- AsIn3P3Sb [Amm2, No. 38], in the In3GaP3As lattice: HISS+SOC theoretical E_g 0.00 eV
- Cu4Li2Pt [I4/mmm, No. 139], in the PtAu2Cu4 lattice: HSE06 theoretical E_g 0.00 eV
- HfMoSi [Ima2, No. 46]: PBEsol theoretical E_g 0.00 eV
- Gadox (Gd2O2S): HISS theoretical E_g 4.33 eV; vs measured: optical gap = 4.6 eV (roughly, at an unstated temperature)
- InLuN2 [I4_1/amd, No. 141]: HSEsol theoretical E_g 2.09 eV
- In3PSeTe3Zn [P1, No. 1]: LDA theoretical E_g 0.57 eV
- Ga2N4SnZn [Pmm2, No. 25]: optB88-vdW (remark: doubtful: the gap is so narrow that the bands may be crossed or inverted) theoretical E_g 0.05 eV
- Hg4Pb3S4Sn [P3m1, No. 156]: r²SCAN theoretical E_g 0.65 eV
- CoCu2NPd [P4/mmm, No. 123], -4.5% isotropic strain within the (001) plane: HSEsol theoretical E_g 0.00 eV
- hcp Cd [P6_3/mmc, No. 194], under uniaxial strain of -2.25% in the [11-20] direction: HSE06 theoretical E_g 0.00 eV; vs measured: unstrained Cd (P63/mmc): band gap = 0 eV (a metal, no gap)
- GeClF [Pnma]: rVV10 theoretical E_g 2.66 eV
- ordered In0.25Ga0.25Al0.5N [R3m, No. 160]: HISS theoretical E_g 2.95 eV
- In3NP2 [I-4m2, No. 119]: r2SCAN+D3(BJ) theoretical E_g 0.00 eV
- YZn2Ga2 [I4/mmm]: HSE06 theoretical E_g 0.00 eV
- Br2HfI4Tl2 [C2/m, No. 12]: HSE06 theoretical E_g 3.12 eV
- F4FrK3 [Cmmm, No. 65]: r2SCAN+SOC theoretical E_g 5.71 eV
- GaMgNi [I4mm, No. 107]: HSE06 theoretical E_g 0.00 eV
- CaPd3B [P4mm]: HSE12s theoretical E_g 0.00 eV
- PdRb2Se2 [Immm, No. 71], in the Cs2PdSe2 lattice: GW (G₀W₀@r2SCAN) theoretical E_g 2.10 eV
- Cu2Ga2Se5Zn [Cm, No. 8]: optPBE-vdW theoretical E_g 0.00 eV
- ZrTa2MoB4 [Pmm2]: HISS+SOC theoretical E_g 0.00 eV
- GaRu3 [Fm-3m, No. 225], in the Fe3Ga lattice: HSE06 theoretical E_g 0.00 eV
- GaN4Sc2Y [Pmmm, No. 47], in the YSc2InN4 lattice: HSE06 theoretical E_g 1.64 eV
- La2In2O2Se3S [Pmc21]: HSE06 theoretical E_g 1.84 eV
- O4SbW [Pnc2, No. 30]: r²SCAN theoretical E_g 0.00 eV
- PbS2 [I4/mcm, No. 140], under uniaxial strain of +3.6% in the [100] direction: PBEsol theoretical E_g 0.00 eV
- ScVB4 [P6/mmm]: PBEsol theoretical E_g 0.00 eV
- Sb2SeY3 [C2/m, No. 12]: HSE12s theoretical E_g 0.00 eV
- S6Sn2V [R-3, No. 148], in the ZrSn2S6 lattice: HSE06+D3(BJ) theoretical E_g 0.00 eV
- Ga2Al2As3Bi [R3m]: HSE06 theoretical E_g 0.00 eV
- GeLi2Se4Zn [I-42m, No. 121]: PBEsol+U theoretical E_g 1.24 eV; vs measured: GeLi2Se4Zn (monoclinic, Pc): band gap = 1.86 eV
- AgY2 [P4/mmm]: HSE06 theoretical E_g 0.00 eV